Computed values

cubic Laves phase GdAl2 by MACE-MPA-0 (machine-learned potential) -> cell volume per atom 20.6 Å³/atom
Mn3Fe2Ni2 (Imm2, orthorhombic), P = 15 GPa by PBEsol (remark: doubtful) -> cell volume per atom 9.8 Å³/atom
Ti4NbCo5 (P4/mmm, tetragonal) by PBEsol -> cell volume per atom 12.8 Å³/atom
Hf3In2 (R-3m), at 2 GPa by r2SCAN -> cell volume per atom 21.2 Å³/atom
zinc-blende CdSe (F-43m), +0.75% uniaxial strain along [111] by PBEsol -> cell volume per atom 28.1 Å³/atom [observed: unstrained CdSe (P63mc): volume = 28.05 Å³/atom (diffraction)]
C16H4Cl4N4 (P-1, triclinic), P = 1.5 GPa by rVV10 -> cell volume per atom 11.5 Å³/atom [observed: C16H4Cl4N4 (P-1) at ambient pressure: volume = 12.89 Å³/atom (296 K, diffraction)]
Pd5Mg (P-62m, hexagonal) by HSEsol -> cell volume per atom 14.7 Å³/atom
InGaAlSb3 (Cm, monoclinic), uniaxially strained by +1.5% along [001] by HSE06 -> cell volume per atom 31.2 Å³/atom